compound, symmetry, case, theory, remark, calculated minimum direct band gap [eV], experiment
orthorhombic ordered Sn0.25Ge0.25Si0.5O2, Immm, shear strain of +4.5% between the [001] and [100] directions, GGA-PBE, -, 2.484, -
trigonal Cu2 Ga1 O4 Sc1, P-3m1, -, WC, -, 1.529, -
CsBa2PI2, P-6m2, +1.12% shear strain between [0001] and [11-20], GW (G₀W₀@PBEsol), -, 2.209, -
tetragonal Cd2 Hg1 S3, I-4m2, +2% biaxial (001) strain at constant perpendicular cell length, HSE06@PBE, "doubtful: the k-mesh, or the interpolation on it, may be too coarse", 1.244, -
B3 titanium monocarbide, -, -, RPBE, -, 0.515, -
orthorhombic ordered Ge0.5Si0.5O2, Cmmm, -, GW (G₀W₀@PBE), -, 5.544, -
tetragonal ordered Sn0.2Si0.3Ge0.5, I-4m2, biaxially strained by +2.4% in the (001) plane, rSCAN, -, 0.181, -
Se1 Te1 Ti1, -, ultrathin sheet, r²SCAN, -, 0.688, -
rhombohedral Al2O3 (aluminium oxide), R3m, -1.5% strain applied along the [11-20] axis, HSE06@PBE, -, 5.825, "unstrained Al2O3 (α, R-3c): band gap 8.8 eV (direct)"
monoclinic Al1 Li1 O8 W2, P2, -2.25% biaxial (100) strain at constant perpendicular cell length, GGA-PBE, -, 3.253, -
Y3AlN4, Cm, -, HSE06@PBE, -, 2.865, -
monoclinic Cs1 F1 Ge1 I2, Pm, -, optB88-vdW, -, 1.204, -
SnBr4, P21/c, +2.25% shear strain between [010] and [001], r2SCAN+D3(BJ), -, 2.975, -
cubic mercury(II) fluoride, -, -, HSE06+SOC, -, 2.496, -
rhombohedral BaTiO3, R3m, -1.5% biaxial strain in the (0001) plane, GW (G₀W₀@PBE), -, 4.520, "unstrained BaTiO3 (P4mm): smallest direct gap 3.05 eV (298 K, optical absorption)"
orthorhombic perovskite lanthanum scandate, -, biaxially strained by -2% in the (001) plane, HSEsol, -, 5.745, unstrained LaScO3 (Pnma): band gap 6.0 eV (onset of optical conductivity)